Benchmark for Pr3ReO8 (P21/c)

### Volume
| source | value | notes |
|---|---|---|
| DFT (r2SCAN) | 13.67 Å³/atom | calculated |
| measured | 13.38 Å³/atom | diffraction |